DFT results

Within r2SCAN, α-cristobalite silica [P4$_1$2$_1$2, no. 92] is found to have a volume of 14.4 Å³/atom. Experiment gives it a volume of 14.35 Å³/atom (diffraction).

Within r2SCAN, L12 FeNi$_3$ [Pm$\bar{3}$m, no. 221] is found to have an elastic constant C12 of 168.2 GPa, an elastic constant C44 of 146.8 GPa, a largest spin moment on one atom of 3.156 μB, a Poisson's ratio (Hill average) of 0.284, a longitudinal speed of sound in a polycrystal of 6.350 km/s and a transverse speed of sound in a polycrystal of 3.485 km/s. As measured, it has a C12 of 153.8 GPa (rectangular parallelepiped resonance), a C44 of 124 GPa (298 K) and an ordered moment of 2.75 μB (for Fe, neutron diffraction).

Within PBE, TaSi$_3$C$_2$Ge$_2$ [P3m1, no. 156] (under 15 GPa pressure) is found to have a density of states within about 0.2 eV of the Fermi level of 0.247 states/eV per atom.

Nd$_6$Hf$_3$Cr$_4$Ni [P6$_3$/mmc, no. 194] was studied in PBE, where its lattice constant a equals 9.005 Å and its lattice constant c equals 9.260 Å.

Within PBEsol, LiTaTeO$_6$ [Imma, no. 74] is found to have a lowest optical phonon at the zone centre (negative if imaginary) of -241.8 cm⁻¹, a mean electronic relative permittivity of 3.927 and a long-wavelength refractive index (mean over directions) of 1.982.

Mg$_2$GeSiO$_6$ [Cc, no. 9] (+1.5% shear, axes [100] and [010]) was studied in SevenNet-0 (machine-learned potential), where its energy relative to the unstrained cell equals 0.360 meV/atom and its shear stress equals 0.654 GPa.

Within PBE, Lu$_3$NTe$_3$ [P$\bar{6}$2m, no. 189] (remark: without LO-TO splitting) is found to have a highest zone-center phonon of 639 cm-1.

Within rSCAN, zirconium nitride (ZrN) [P6$_3$/mmc, no. 194] is found to have a volume of 12.0 Å³/atom. As measured, ZrN (Fm-3m) has a volume of 11.99 Å³/atom (diffraction).

Within PET-OMat-S (machine-learned potential), Cu3Co2Ni3 [P-4m2] (remark: without LO-TO splitting) is found to have a highest zone-center phonon of 278 cm-1.

Within PBE+D3(BJ), Hf2ZrSSe5 [P3m1] (+0.8% biaxial strain in the (0001) plane) is found to have a volume of 24.2 Å³/atom.

Nb4SSe7 [Pm] was studied in PBE (remark: doubtful), where its density of states within about 0.4 eV of the Fermi level equals 0.691 states/eV per atom.

Within SevenNet-0 (machine-learned potential), HfGe$_3$O$_8$ [Pmmm, no. 47] is found to have a formation energy of -2.08 eV/atom.